Crystal & Symmetry & System & Theory & Remark & Result & experiment \\
\hline
YInHfTe$_5$ & Pnma, no. 62 & - & r2SCAN+rVV10 & - & volume 33 Å³/atom & - \\
CoPd$_5$Ge$_3$ & R3m, no. 160 & double counting: fixed, bands: pbesol, kelvin: 600 & PBEsol+DMFT at 600 K with a fixed double counting, paramagnetic & - & paramagnet's gap by DMFT 0.0 eV; mass enhancement by DMFT 1.64; electronic heat capacity coefficient γ by DMFT, per formula unit 21.4 mJ/(mol K²); paramagnet's largest lasting local moment along one axis by DMFT 0.62 μB; largest instantaneous local moment along one axis by DMFT 1.49 μB & - \\
RbMgScS$_3$ & Cmcm, no. 63 & - & HSE06 & - & calculated band gap 3.3 eV & - \\
CsTe$_3$I & P2$_1$, no. 4 & - & r²SCAN & - & formation energy -0.7 eV/atom & - \\
Sr3O(O2)3 & P63/mcm & - & r²SCAN & - & magnetic moment 0.2 μB/atom & - \\
ScOBr & Pmmn, no. 59 & - & r2SCAN+D4, harmonic & - & lowest optical phonon at Γ (negative if imaginary) by r2SCAN 46 cm⁻¹; highest phonon at Γ without the LO shift by r2SCAN 581 cm⁻¹; lowest phonon among the waves that double the cell (negative if imaginary) by r2SCAN 20 cm⁻¹; most imaginary phonon (negative, or 0 if there is none) by r2SCAN 0 cm⁻¹; top of the phonon spectrum by r2SCAN 654 cm⁻¹; mean phonon frequency by r2SCAN 275 cm⁻¹ & - \\
La2BiCoTiN3 & P4/nmm & - & PBEsol & - & volume 16 Å³/atom & - \\
HgSn$_2$As$_2$ & P-3m1, no. 164 & (10-10) facet & r2SCAN+rVV10 & - & surface energy 0.4 J/m2 & - \\
HoMnPS & P3m1, no. 156 & - & r2SCAN+rVV10 & - & density 5.44 g/cm³; energy above competing phases 81 meV/atom; states at Fermi level 0.03 per eV per atom & - \\
Mo$_2$CoAs$_3$ & R-3m, no. 166 & - & r2SCAN+rVV10 & the magnetic order is undecided & magnetic moment 0.0 μB/atom & - \\
KP & P2$_1$2$_1$2$_1$, no. 19 & (101) facet & r2SCAN+rVV10 & - & ionization potential 1.8 eV & - \\
Ba2CuInS4 & P21/m & - & r²SCAN & - & volume 26 Å³/atom & - \\
CoAl$_2$S$_4$ & I-4, no. 82 & - & r2SCAN+rVV10 & - & magnetic moment 0.0 μB/atom & - \\
MgIn$_2$Ga & P6$_3$/mmc, no. 194 & - & r²SCAN & - & density 5.58 g/cm³; energy above competing phases 164 meV/atom; cohesive energy 2.28 eV/atom; states at Fermi level 0.42 per eV per atom & - \\
L10 MnPd & P4/mmm & - & r²SCAN & - & volume 15 Å³/atom & volume 14.84 Å³/atom (diffraction) \\
Sc8MnRh7 & Pm-3m & - & r²SCAN & - & volume 17 Å³/atom & - \\